First-principles data

1. RhPd$_3$Ge$_4$ [#6], neutral native palladium interstitial (Pd$_{\mathrm{i}}$), 32-atom host supercell: LDA electronic DOS in a window of about ±0.4 eV centered on the Fermi energy 0.282 states/eV per atom
2. Pd$_3$Au$_2$In$_2$ [#166], cobalt on the gold site (CoAu), 1-in-8 replacement: r2SCAN+rVV10 electronic DOS in a window of about ±0.4 eV centered on the Fermi energy 0.344 states/eV per atom, spin polarization ratio near the Fermi energy -4.76 %, net μ$_{spin}$ per cell 2.067 Bohr magnetons, maximum atom-resolved spin moment 2.056 Bohr magnetons
3. ordered Ga$_{0.5}$Al$_{0.5}$As [#44]: PBEsol electronic DOS in a window of about ±0.2 eV centered on the Fermi energy 0.383 states/eV per atom
4. Ni$_7$Al(100) slab [#139], thickness t = 3.5 Å: HSE06 calculated band gap 0.0 eV
5. ordered Sn$_2$SbTe$_{2.5}$Se$_{1.5}$ [#1]: SevenNet-0 (machine-learned potential) (remark: doubtful: it relaxed to a cell whose proportions differ from the given one's by over 8%) bulk modulus B 17 GPa
6. Ga$_4$NP$_2$As [#8], oxygen on the phosphorus site (OP) (site 2 of 2), 1-in-8 replacement: PBEsol substitution energy -1.2 eV
7. Co$_3$In$_2$O$_8$(110) slab [#12], thickness t = 4.9 Å: HSE06 net magnetic moment μ 0.4 μB/atom
8. MnGaGe [#129], copper on the gallium site (CuGa), 1-in-8 replacement: LDA electronic DOS in a window of about ±0.4 eV centered on the Fermi energy 0.493 states/eV per atom, spin polarization ratio near the Fermi energy -10.10 %, net μ$_{spin}$ per cell 16.01 Bohr magnetons, maximum atom-resolved spin moment 2.239 Bohr magnetons
9. LaYSc$_2$O$_6$ [#31], neutral vacancy on the lanthanum sublattice (VLa), 40-atom host supercell: vdW-DF net μ$_{spin}$ per cell 3 Bohr magnetons, maximum atom-resolved spin moment 0.612 Bohr magnetons
10. In$_3$Au$_2$SbP$_4$ [#8]: r²SCAN electronic DOS in a window of about ±0.4 eV centered on the Fermi energy 0.433 states/eV per atom
11. VTe$_5$, freestanding sheet: BEEF-vdW work function φ 4.6 eV
12. CrRh3 [P-6m2], (11-20) surface, 5.3 Å film: r²SCAN surface energy σ 2.8 J/m2
13. Y6CSe3S2 [C2/m], (010) surface, 5.8 Å film: HSE06 calculated band gap 0.0 eV
14. tetragonal CsO$_2$ [#139], potassium on the cesium site (KCs), 1-in-8 replacement: r²SCAN lattice parameter a 4.316 angstrom, unit-cell parameter c 7.170 angstrom, ⟨d⟩ from the doped site to its 10 NNs 2.923 angstrom, ΔV/V (per-atom volumes) -3.590 %
15. LaYRuPd [#216], silver on the ruthenium site (AgRu), 1-in-8 replacement: MS0 electronic DOS in a window of about ±0.4 eV centered on the Fermi energy 0.511 states/eV per atom
16. Be$_6$NiZn [#166], aluminum on the beryllium site (AlBe) (next to 10 Be, 1 Ni and 3 Zn), 1-in-24 replacement: PET-OMat-S (machine-learned potential) substitution energy 0.7 eV
17. Ta$_2$Zn$_3$Al$_3$ [#47], neutral vacancy on the zinc sublattice (VZn) (next to 4 Al, 4 Ta and 4 Zn), vs. pure elements, 32 atoms/cell: r2SCAN+rVV10 (remark: doubtful: it includes the strain energy of another functional's geometry) defect formation energy 1.4 eV
18. CoPd$_3$(100) slab [#139], thickness t = 7.6 Å: WC net magnetic moment μ 0.8 μB/atom
19. Mg4AlSn [P4/mmm], (101) surface, 11.6 Å film: MS-B86bl (remark: doubtful: it includes the strain energy of another functional's geometry) surface energy σ 0.6 J/m2
20. ZnAl$_2$GeN$_4$ [#121], silver on the zinc site (AgZn), 1-in-5 replacement: HSE06 substitution energy 4.1 eV
21. Cu$_2$O(101) slab [#96], thickness t = 7.0 Å: HSE06 (remark: doubtful: the cells may differ in a second way, such as a distortion that only some of them made, so their differences needn't come from the stated change) calculated band gap 1.6 eV; vs expt.: bulk Cu2O (cuprite, Pn-3m): band gap 2.17 eV
22. Na$_2$MnNiO$_4$ [#10], neutral vacancy on the manganese sublattice (VMn), 32-atom host supercell: TM net μ$_{spin}$ per cell 13 Bohr magnetons, maximum atom-resolved spin moment 2.736 Bohr magnetons
23. sodalite-type Ca$_4$Al$_6$O$_{13}$, phosphorus on the oxygen site (PO) (3-fold site), 1-in-26 replacement: SCAN+rVV10 net μ$_{spin}$ per cell 1 Bohr magnetons, maximum atom-resolved spin moment 0.359 Bohr magnetons
24. Ba3YHf2O9 [P-3m1]: r²SCAN lattice parameter a 6.017 angstrom, unit-cell parameter c 7.386 angstrom